According to PBE0@PBE, SiCO4 (C2221, No. 20) (at 15 GPa) has a calculated band gap of 9.68 eV.
According to DFT (PBE), NiLiSe2S2 (P2/m) (on the lattice of NiCuSe2S2) has a calculated band gap of 0.00 eV.
At the DFT (PBEsol) level, CuInAl (Amm2) shows a calculated band gap of 0.00 eV.
Experiment gives SrHfO3 (Pm-3m) a band gap of 6.1 eV (cubic perovskite). According to PBE0@PBE, cubic perovskite strontium hafnium oxide has a calculated band gap of 6.23 eV.
At the DFT (PBEsol) level, CaVAsO6 (Cm, No. 8) shows a calculated band gap of 2.23 eV.
At the WC level, MgCdZn2S4 (Amm2, No. 38) (+3.6% biaxial strain parallel to (010), zero out-of-plane strain) shows a calculated band gap of 1.63 eV.
As measured, PbSb2O6 (P-31m) has an optical gap of 3.54 eV (taking the edge as indirect, at an unstated temperature, by diffuse reflectance, on a powder). According to DFT (LDA), rosiaite (lead metaantimonate) ((10-10) biaxial strain, ε = +2.4%) has a calculated band gap of 2.06 eV.
According to GW (G0W0 from PBEsol), GeTiO3 (Pm-3m, No. 221) has a calculated band gap of 3.24 eV.
In the lab, Al0.5In0.5N (alloy, wurtzite, P63mc) shows an optical gap of 2.56 eV (film, sputtered on sapphire, degenerate n-type 10^20-10^21 cm-3, Burstein-Moss shifted). At the optB86b-vdW level, InAlN2 (Pna21) shows a calculated band gap of 1.53 eV.
According to DFT (PBEsol), Ga4TeSe2S (P3m1, No. 156) has a calculated band gap of 0.31 eV.
According to DFT (LDA), Pb3Sn2ZnSe6 (P4mm, No. 99) has a calculated band gap of 0.15 eV.
According to PBE0@PBE, SrSnSe2 (Fd-3m) has a calculated band gap of 2.70 eV.
At the revPBE level, Ge7C (P3m1, No. 156) shows a calculated band gap of 0.00 eV.
According to DFT (r2SCAN), ScY2AlO6 (R3, No. 146) (same cell size and shape as ScIn2AlO6) has a calculated band gap of 5.24 eV.
Measurements on Y2O3 (Ia-3) find an optical gap of 5.61 eV (polycrystal, Tauc analysis of the UV absorption edge). At the hybrid DFT (HSE06) level, hexagonal yttrium sesquioxide (P-3m1, No. 164) shows a calculated band gap of 5.74 eV.
At the DFT (PBE) level, Cd3HgZn2Se6 (Cm, No. 8) (same cell size and shape as Cd3HgZn2S6) shows a calculated band gap of 0.58 eV.
When Al0.5In0.5P (alloy, F-43m) is measured, the smallest direct gap is 2.69 eV (film, 5 K). At the hybrid DFT (HSE06) level, InAlP2 (P-4m2, No. 115) (+2% [001] uniaxial strain, lateral dimensions fixed) shows a calculated band gap of 2.27 eV.
Experimentally, InN (P63mc) has a band gap of 0.7 eV (photoluminescence). According to B3LYP, wurtzite InN (P63mc) has a calculated band gap of 1.01 eV.
At the HSE06@PBE level, GeZrO4 (P21/m, No. 11) (uniaxially strained by +2% along [010]) shows a calculated band gap of 5.53 eV.
According to DFT (PBE), Ni4AgZn5 (P4/mmm, No. 123) (uniaxially strained by +1.5% along [110]) has a calculated band gap of 0.00 eV.
According to WC, Ni2GeSi (Pmm2, No. 25) has a calculated band gap of 0.00 eV.
At the DFT (PBEsol) level, TiMo2WS8 (P3m1) shows a calculated band gap of 0.00 eV.
In experiments on Sr2MgMoO6 (I4/m), the band gap is 2.7 eV (powder, diffuse reflectance). According to HSE06@PBE, double perovskite strontium magnesium molybdenum oxide (I4/m, No. 87) has a calculated band gap of 4.08 eV.
At the DFT (PBEsol) level, PbSnSe2 (R-3m, No. 166) (uniaxially strained by +1.2% along [11-20]) shows a calculated band gap of 0.00 eV.
According to RPBE, TaNbO5 (P21/m, No. 11) has a calculated band gap of 1.81 eV.
Measurements on BaSe (Fm-3m) find a band gap of 3.42 eV (NaCl type, single crystal, 2 K, indirect, X conduction band to Gamma valence band). According to GW (G0W0 from PBE), rock-salt barium monoselenide has a calculated band gap of 3.11 eV.
According to DFT (r2SCAN), InGa2Al3N6 (Cm, No. 8) has a calculated band gap of 2.32 eV.
In the lab, AlPO4 (phase not stated) shows an optical gap of 8.1 eV. According to HSE06@PBE, aluminium orthophosphate (AlPO4) (P-421m, No. 113) has a calculated band gap of 5.76 eV.
At the DFT (PBEsol) level, Cd2GeSiO6 (R3, No. 146) (uniaxially strained by +2.4% along [0001]) shows a calculated band gap of 1.87 eV.
According to DFT (PBEsol), HfMoN2 (P-6m2, No. 187) ((0001) biaxial strain, ε = -0.75%) has a calculated band gap of 0.00 eV.
As measured, YNbO4 (monoclinic fergusonite, C2/c) at ambient pressure has a band gap of 4.55 eV (powder, UV-vis diffuse reflectance). At the DFT (PBEsol) level, yttrium orthoniobate (YNbO4) (P21, No. 4) (at 3 GPa) shows a calculated band gap of 2.48 eV.
At the revTPSS level, TaWTe4 (P-6m2, No. 187) shows a calculated band gap of 0.00 eV.